First-principles data

[GW (G0W0@HSE06)] TiSn3S7Se (#160), +1% uniaxial deformation along [0001]: calculated energy band gap = 1.55 eV
[r²SCAN+D3(BJ)-ATM] C6H8FNTe2 (#76): calculated energy band gap = 1.85 eV
[DFT-LDA] CaMn2Bi2 (P-3m1) (remark: not the ground state): calculated energy band gap = 0.00 eV
[AM05] NaO2I (#15): calculated energy band gap = 0.76 eV
[HISS] Sr2Au3Ag4 (Fmmm): calculated energy band gap = 0.00 eV
[GGA-PBEsol] wurtzite-stannite Cu2CdGeS4 (#31), biaxially strained by +0.5% in the (010) plane: calculated energy band gap = 0.44 eV; vs experiment: unstrained Cu2CdGeS4 (orthorhombic wurtzite-like, Pmn21): band gap = 2.05 eV (quoted from earlier experiment)
[vdW-DF-cx] OF2 (Fm-3m): calculated energy band gap = 0.00 eV
[HSE06 hybrid DFT] Fe3CoPtNi7 (#47), biaxially strained by -0.5% in the (001) plane: calculated energy band gap = 0.00 eV
[r²SCAN+SOC] HfFeBC (P4/nmm) (remark: not the ground state): calculated energy band gap = 0.00 eV
[PBE0@PBE] Mo4SeTe7 (#156), biaxially strained by -2.4% in the (0001) plane: calculated energy band gap = 1.68 eV
[B1WC] SnS2 (#227), at 3 GPa: calculated energy band gap = 2.06 eV; vs experiment: SnS2 (hexagonal, P-3m1) at ambient pressure: band gap = 2.3 eV
[GGA-PBEsol] CrVO4-type PVO4, ↑↑ spin arrangement: calculated energy band gap = 0.00 eV
[HISS] C4O2S4 (P21/c), at 1.5 GPa: calculated energy band gap = 3.80 eV
[GGA-PBEsol] AgAlTiO4 (I-4): calculated energy band gap = 1.12 eV
[PBEsol+D3] Ba2In3GaO8 (#143): calculated energy band gap = 1.72 eV
[HSE12] La3Cu2Cd4 (#12), lattice parameters set to La3Cu2Zn4 values: calculated energy band gap = 0.00 eV